At the DFT (r2SCAN) level, Ga3SiCN3 in Pm shows a κph,a (300 K, r2SCAN BTE) of 121.74 W/m·K, a phonon thermal conductivity along b at 300 K from r²SCAN Boltzmann transport calculations of 152.75 W/m·K, a c-axis lattice thermal conductivity at 300 K from the Boltzmann transport equation with r2SCAN of 125.27 W/m·K, a phonon mean-free-path at a normalised accumulated thermal conductivity of 0.5 at 300 K (Peierls–Boltzmann equation, r²SCAN) of 810.0 nm, an isotopically pure average lattice thermal conductivity at 300 K (r2SCAN, BTE) of 142.80 W/m·K and a Γ_4ph/Γ_total of heat-carrying phonons at 300 K (r2SCAN, BTE) of 2.8 %. At the r2SCAN+rVV10 level, cubic antiperovskite Ca3SbN shows a κph,a (300 K, r2SCAN BTE) of 7.04 W/m·K, a phonon thermal conductivity along b at 300 K from r²SCAN Boltzmann transport calculations of 7.04 W/m·K, a c-axis lattice thermal conductivity at 300 K from the Boltzmann transport equation with r2SCAN of 7.04 W/m·K, a phonon mean-free-path at a normalised accumulated thermal conductivity of 0.5 at 300 K (Peierls–Boltzmann equation, r²SCAN) of 12.0 nm, an isotopically pure average lattice thermal conductivity at 300 K (r2SCAN, BTE) of 7.16 W/m·K and a Γ_4ph/Γ_total of heat-carrying phonons at 300 K (r2SCAN, BTE) of 12.2 %. According to DFT (r2SCAN), MnIrO4 in I41md (remark: without scattering by spins) has a κph,a (300 K, r2SCAN BTE) of 43.79 W/m·K, a phonon thermal conductivity along b at 300 K from r²SCAN Boltzmann transport calculations of 43.79 W/m·K, a c-axis lattice thermal conductivity at 300 K from the Boltzmann transport equation with r2SCAN of 53.41 W/m·K, an isotopically pure average lattice thermal conductivity at 300 K (r2SCAN, BTE) of 47.30 W/m·K and a largest eigenvalue of κ_lat (r2SCAN, phonon BTE, T = 300 K) of 53.41 W/m·K. At the DFT (r2SCAN) level, corundum-type In2O3 in R-3c shows a κph,a (300 K, r2SCAN BTE) of 16.04 W/m·K, a phonon thermal conductivity along b at 300 K from r²SCAN Boltzmann transport calculations of 16.04 W/m·K, a c-axis lattice thermal conductivity at 300 K from the Boltzmann transport equation with r2SCAN of 16.08 W/m·K, a phonon mean-free-path at a normalised accumulated thermal conductivity of 0.5 at 300 K (Peierls–Boltzmann equation, r²SCAN) of 113.8 nm, an isotopically pure average lattice thermal conductivity at 300 K (r2SCAN, BTE) of 16.06 W/m·K and a Γ_4ph/Γ_total of heat-carrying phonons at 300 K (r2SCAN, BTE) of 4.0 %. As measured, In2O3 (Ia-3) has a thermal conductivity of 13.1 W/(m K) (300 K) and a thermal conductivity of 10 W/(m K) (300 K). At the DFT (r2SCAN) level, ordered Mg0.75Zn0.25Se in P-43m shows a κph,a (300 K, r2SCAN BTE) of 16.26 W/m·K, a phonon thermal conductivity along b at 300 K from r²SCAN Boltzmann transport calculations of 16.26 W/m·K, a c-axis lattice thermal conductivity at 300 K from the Boltzmann transport equation with r2SCAN of 16.26 W/m·K, a phonon mean-free-path at a normalised accumulated thermal conductivity of 0.5 at 300 K (Peierls–Boltzmann equation, r²SCAN) of 132.9 nm, an isotopically pure average lattice thermal conductivity at 300 K (r2SCAN, BTE) of 17.43 W/m·K and a 4-phonon to total scattering rate ratio τ_4ph⁻¹/τ_tot⁻¹ for heat-carrying modes at 300 K (r2SCAN) of 14.7 %. At the DFT (r2SCAN) level, Mg2ZnN2 in I4/mmm shows a κph,a (300 K, r2SCAN BTE) of 16.31 W/m·K, a phonon thermal conductivity along b at 300 K from r²SCAN Boltzmann transport calculations of 16.31 W/m·K, a c-axis lattice thermal conductivity at 300 K from the Boltzmann transport equation with r2SCAN of 21.00 W/m·K, a phonon mean-free-path at a normalised accumulated thermal conductivity of 0.5 at 300 K (Peierls–Boltzmann equation, r²SCAN) of 38.6 nm, an isotopically pure average lattice thermal conductivity at 300 K (r2SCAN, BTE) of 19.03 W/m·K and a Γ_4ph/Γ_total of heat-carrying phonons at 300 K (r2SCAN, BTE) of 6.6 %. At the DFT (r2SCAN) level, MgInGaO4 in R3m shows a κph,a (300 K, r2SCAN BTE) of 22.94 W/m·K, a phonon thermal conductivity along b at 300 K from r²SCAN Boltzmann transport calculations of 22.94 W/m·K, a c-axis lattice thermal conductivity at 300 K from the Boltzmann transport equation with r2SCAN of 15.95 W/m·K, a phonon mean-free-path at a normalised accumulated thermal conductivity of 0.5 at 300 K (Peierls–Boltzmann equation, r²SCAN) of 84.1 nm, an isotopically pure average lattice thermal conductivity at 300 K (r2SCAN, BTE) of 20.80 W/m·K and a Γ_4ph/Γ_total of heat-carrying phonons at 300 K (r2SCAN, BTE) of 4.7 %. At the DFT (r2SCAN) level, Cu4HfSe4 in I-42m shows a κph,a (300 K, r2SCAN BTE) of 2.42 W/m·K, a phonon thermal conductivity along b at 300 K from r²SCAN Boltzmann transport calculations of 2.42 W/m·K, a c-axis lattice thermal conductivity at 300 K from the Boltzmann transport equation with r2SCAN of 1.89 W/m·K, a phonon mean-free-path at a normalised accumulated thermal conductivity of 0.5 at 300 K (Peierls–Boltzmann equation, r²SCAN) of 57.0 nm, an isotopically pure average lattice thermal conductivity at 300 K (r2SCAN, BTE) of 2.25 W/m·K and a Γ_4ph/Γ_total of heat-carrying phonons at 300 K (r2SCAN, BTE) of 10.9 %.